Task: estimate the vdW-DF-cx result for NiNbS4 (P-6m2) (-1.2% biaxial strain in the (0001) plane).
Answer: V/N 17.3 Å^3/atom

Task: estimate the DFT-r2SCAN result for CdZnS2 (#156) (-1% biaxial strain in the (11-20) plane).
Answer: calculated direct gap E_g,dir 1.960 eV

Task: estimate the PET-MAD-S 1.6 (machine-learned potential) result for Ti2SiGeO8 (#71) (+1.5% biaxial strain in the (001) plane, other dimensions held).
Answer: E_strain 9.431 meV atom⁻¹ and avg. in-plane stress (+ = tension) 10.20 GPa

Task: estimate the PBE+D3(BJ) result for WS2 (#194).
Answer: V/N 17.4 Å^3/atom
When it is measured, the volume is 17.68 Å³/atom (diffraction).

Task: estimate the rigid-ion Morse (force field) result for α-quartz GeO2 (#154).
Answer: V/N 16.6 Å^3/atom
In the lab, GeO2 (P3221) shows a volume of 13.54 Å³/atom (298 K, diffraction).

Task: estimate the DFT-PBE result for Ba2SrZr3O9 (#38).
Answer: density 5.779 g/cc, mean distance to the closest neighbouring atom 2.247 Å, unit-cell edge length a 4.209 Å, lattice parameter b 17.85 Å, length of lattice vector c 5.966 Å and ⟨d⟩ from the Zr site to its 6 NNs 2.107 Å

Task: estimate the DFT-r2SCAN result for AlIn2GaAs2Bi2 (#25) (remark: doubtful: it includes the strain energy of another functional's geometry).
Answer: formation energy -0.19 eV/atom

Task: estimate the DFT-PBE result for an atomically thin sheet of Ge (remark: doubtful).
Answer: workfunction 5.05 eV

Q: What does DFT-PBE give for Ta3NbWMo3 (#35) (+1% biaxial strain in the (001) plane, other dimensions held)?
A: The mean distance to the closest neighbouring atom is 2.778 Å, the minimum first-shell coordination distance d_min of Nb is 2.782 Å and the distance from niobium to the furthest atom in its first coordination sphere is 2.853 Å.

Task: estimate the DFT-PBE result for a sheet of PbTiBr6 (+3.2% uniaxial strain along a shortest lattice vector).
Answer: EA 5.09 eV

Task: estimate the DFT-PBE result for Sc2InAlN4 (#10).
Answer: electron band mass 0.50 mₑ

Q: What does PET-MAD-S 1.6 (machine-learned potential) give for CdHgSeTe (P3m1)?
A: The lowest optical-branch frequency at the BZ center (negative for an imaginary mode) is 23.03 cm-1.

Task: estimate the DFT-PBEsol result for TaAl3 (Cmmm).
Answer: N(E) within ~0.2 eV of E_F 0.493 states/eV per atom and mean Fermi velocity ⟨v_F⟩ 5.486 10⁵ m/s

Q: What does DFT-r2SCAN give for LaBiAl2O6 (I-42m) (-1% uniaxial strain along [001])?
A: The V/N is 10.8 Å^3/atom.

Q: What does DFT-PBEsol give for tetragonal WSi2 (#139) (-2% biaxial strain in the (001) plane)?
A: The N(E) within ~0.2 eV of E_F is 0.094 states/eV per atom, the E_strain is 19.17 meV atom⁻¹ and the avg. in-plane stress (+ = tension) is -11.69 GPa.

Task: estimate the LDA (VWN) result for InS (#194) (started as wurtzite) (remark: doubtful: it includes the strain energy of another functional's geometry).
Answer: energy per atom referenced to the P63/mmc structure 184.8 meV atom⁻¹

Q: What does DFT-PBE give for In2PbP2 (#63) (-1.6% uniaxial strain along [100]) (remark: doubtful: the k-mesh, or the interpolation on it, may be too coarse)?
A: The N(E) within ~0.2 eV of E_F is 0.279 states/eV per atom.

Q: What does rVV10 give for MnSbS3 (R-3) (-1.6% biaxial strain in the (0001) plane)?
A: The electron band mass is 0.84 mₑ.

Q: What does DFT-PBE give for VMoC2 (#123) (+2.25% biaxial strain in the (110) plane)?
A: The unit-cell edge length a is 3.046 Å, the length of lattice vector c is 4.363 Å, the density is 7.015 g/cc, the mean distance to the closest neighbouring atom is 2.119 Å, the minimum first-shell coordination distance d_min of C is 2.119 Å and the distance from carbon to the furthest atom in its first coordination sphere is 2.188 Å.

Q: What does DFT-r2SCAN give for Ni6SbS2 (#107) (remark: doubtful: it includes the strain energy of another functional's geometry)?
A: The formation energy is -0.24 eV/atom.

Q: What does PET-OMat-S (machine-learned potential) give for WFeZn2 (#123)?
A: The V/N is 14.1 Å^3/atom.

Q: What does PBEsol0 give for RbMgHBr2 (#47)?
A: The calculated energy gap is 5.80 eV.

Q: What does GLLB-SC give for Cd4SSeTe2 (P-42m)?
A: The electron band mass is 0.10 mₑ.

Task: estimate the DFT-PBE result for SiHfCN (#123).
Answer: incompressibility 195 GPa

Q: What does SevenNet-l3i5 (machine-learned potential) give for Hf2ZrGeO8 (Pmm2)?
A: The V/N is 11.2 Å^3/atom.

Q: What does HSE06@PBE give for w-BN (#186)?
A: The calculated direct gap E_g,dir is 9.985 eV.
Measurements on BN (hexagonal (h-BN), P63/mmc) find a smallest direct gap of 6.45 eV (film, doped, 300 K, photocurrent excitation spectroscopy).

Q: What does DFT (LDA) give for AlB5P6 (#38) (at 3 GPa)?
A: The V/N is 15.1 Å^3/atom.

Task: estimate the PBEsol+U result for B2 DyAl.
Answer: N(E) within ~0.2 eV of E_F 1.974 states/eV per atom, mean Fermi velocity ⟨v_F⟩ 1.684 10⁵ m/s, spin polarisation in the vicinity of the Fermi level -75.28 % and maximum site-projected spin moment 4.342 μ_B

Q: What does DFT-r2SCAN give for Cs2TaNbO6 (#123)?
A: The electron band mass is 0.43 mₑ.

Task: estimate the PBE+D3(BJ) result for CuGaO2 (#160).
Answer: calculated energy gap 0.00 eV
Measurements on CuGaO2 (delafossite) find an optical gap of 3.6 eV (direct absorption edge).

Q: What does SevenNet-l3i5 (machine-learned potential) give for Na6Te2O8FCl (#225) (remark: without LO-TO splitting)?
A: The highest optical phonon frequency at Γ is 776 cm-1.

Task: estimate the DFT-PBEsol result for LiFeF3 (#36) (-1.2% biaxial strain in the (001) plane).
Answer: maximum site-projected spin moment 3.495 μ_B